Simulation summary

At the DFT-r2SCAN level, InB5N6 (P-62m, no. 189) shows a calculated smallest direct gap of 3.697 eV.
According to B3LYP, AlYSc2N4 (Cm, no. 8) (cell parameters taken from Sc2AlInN4) has a calculated smallest direct gap of 2.793 eV.
At the HSEsol level, PbGeO2 (Cm, no. 8) shows a calculated smallest direct gap of 2.391 eV.
At the HSE06@PBE level, LiIO3 (P63) (+2% biaxial strain in the (0001) plane, other dimensions held) shows a calculated smallest direct gap of 5.243 eV.
At the DFT-PBEsol level, ordered PbS0.2Se0.8 (R-3m, no. 166) shows a calculated smallest direct gap of 0.173 eV.
At the DFT (LDA) level, ordered SnS1.5Se0.5 (Pmc2_1, no. 26) (+2.4% uniaxial deformation along [010], cell otherwise fixed) shows a calculated smallest direct gap of 0.668 eV.
According to LAK, Al2NP (R3m, no. 160) (uniaxial [1-100] strain of +1%) (remark: doubtful: the gap is so narrow that the bands may be crossed or inverted) has a calculated smallest direct gap of 0.086 eV.
According to HSE06@PBE, ordered In0.8Ga0.2P0.8As0.2 (Cm, no. 8) ((001) in-plane biaxial strain of +2%, no out-of-plane cell relaxation) (remark: doubtful: the k-mesh, or the interpolation on it, may be too coarse) has a calculated smallest direct gap of 0.968 eV.
At the HSE06@PBE level, ordered Sn0.75Si0.25O2 (C2/m, no. 12) (biaxial ε_∥ = +1%, (001) plane) shows a calculated smallest direct gap of 3.071 eV.
Experimentally, unstrained BaZr0.5Sn0.5O3 (alloy, Pm-3m) has a band gap of 4.2 eV (UV-vis diffuse reflectance at room temperature). According to HSE06@PBE, SnZrBa2O6 (P4/mmm, no. 123) ((100) in-plane biaxial strain of +3%, no out-of-plane cell relaxation) has a calculated smallest direct gap of 3.543 eV.
In the lab, Cu2ZnGeS4 (I-42m) shows a band gap of 2.25 eV (stannite, 300 K, direct). According to DFT-r2SCAN, stannite copper zinc germanium sulfide has a calculated smallest direct gap of 0.790 eV.
At the HSEsol level, AlY2LaO6 (P3m1, no. 156) (cell parameters taken from LaY2ScO6) shows a calculated smallest direct gap of 4.432 eV.